- Sr2Sb2O2S3 [C2/m]: HSE calculated widest gap near the Fermi level 1.647 eV, calculated gap between filled and empty levels 1.647 eV; vs measured: Sr2Sb2O2S3 (P21/c): band gap 2.44 eV (powder, diffuse reflectance)
- La4AsPTe2 [Pmm2]: HSE03 longitudinal speed of sound in a polycrystal 4.282 km/s, transverse speed of sound in a polycrystal 2.429 km/s, elastic Debye temperature 255.5 K
- CuBiSe2 [Pnma], Te substituting for Se (4-fold site), substituted fraction x = 1/16: r²SCAN lattice constant a 6.572 Å, lattice constant b 4.120 Å, lattice constant c 15.03 Å, mean distance from the doped site to its 2 nearest neighbours 2.571 Å, change in volume per atom 1.223 %
- Zr2TiIn [P4/mmm], Ta substituting for Zr, substituted fraction x = 1/16: LDA (remark: doubtful: it includes the strain energy of another functional's geometry) substitution energy 0.6 eV